Simulation summary

tetragonal CsLa₂Cl₅ (cesium lanthanum chloride) in #140
functional: HSE06+D3
calculated least direct gap: 0.83 eV
density: 4.32 g/cm³
energy above competing phases: 71 meV/atom

LiMn5Ge2 in R3m
functional: PBE
volume: 12 Å³/atom

monoclinic diantimony trisulfide in #8
functional: HSE06+D3
net moment: 0.0 μB/atom

monoclinic Ca₃Co₃Fe₂O₁₂ (calcium cobalt iron oxide) in #6
functional: r2SCAN+U
largest atomic moment: 3.41 μB
magnetisation: 0.40 T
size of the spin polarisation at Fermi level: 100 %
lead of parallel spins over the best other order: -46 meV per magnetic atom

tetragonal CsNa₂H₃ (cesium sodium hydride) in #139
functional: r2SCAN
density: 2.58 g/cm³
cohesive energy: 1.91 eV/atom

tetragonal uranium nitride chloride in #129
functional: PBE
volume: 21 Å³/atom
observed: volume 17.97 Å³/atom (diffraction)

Na2Ti3Cl8 in R-3m
functional: r2SCAN+U+rVV10
remark: the magnetic order is undecided
largest atomic moment: 1.56 μB
magnetisation: 0.08 T

rhombohedral K₃LiSb₄O₁₂ in #146
functional: r2SCAN
volume: 15 Å³/atom

monoclinic ZnBeS₂ (zinc beryllium sulfide) in #8
functional: HSE06
calculated band gap: 4.6 eV

tetragonal YbClF in #129
functional: r2SCAN
energy of formation: -3.4 eV/atom

matlockite-type strontium fluoride iodide
functional: an estimate of Eu²⁺'s light (r2SCAN+U ΔSCF and a learned potential's force constants)
estimated Stokes shift of Eu²⁺: 0.16 eV
estimated width of Eu²⁺'s emission band at 300 K: 154 meV

orthorhombic CuNb₂S₄ (copper niobium sulfide) in #58
functional: r2SCAN+rVV10
net moment: 0.0 μB/atom